DFT results

[DFT-HSE06] L12 Cu3Au in Pm-3m, Mn_Cu center, site fraction 1/24: substitution energy = -0.28 eV
[DFT-r2SCAN] rhombohedral ordered Mg0.4Cd0.6Se0.6Te0.4 in R3m, (11-20) slab, 4.4-Å-thick slab: ionization potential = 6.05 eV
[r2SCAN50] orthorhombic Sc2S3 in Fddd: computed widest gap near the Fermi level = 4.552 eV, computed gap between filled and empty levels = 4.552 eV [observed: band gap = 2.53 eV (powder, diffuse reflection spectroscopy)]
[PET-OMAD-S (machine-learned potential)] rhombohedral In4HgAs4Se in R3m: formation energy = -0.21 eV/atom
[r2SCAN+rVV10] orthorhombic TiTe in Pnma, (010) slab, 11.0-Å-thick slab (remark: doubtful: it includes the strain energy of another functional's geometry): surface energy = 1.07 J/m2
[DFT-PBEsol] monoclinic Mo6WNb3 in P2_1/m: computed band gap = 0.00 eV
[DFT-HSE06] rhombohedral RhNiF6 in R-3, (10-10) slab, 5.7-Å-thick slab (remark: doubtful: this k-mesh is coarse for a metal): electron affinity = 7.52 eV
[DFT-r2SCAN] B7N5P2 in R3m: density of states within about 0.4 eV of the Fermi level = 0.051 states/eV per atom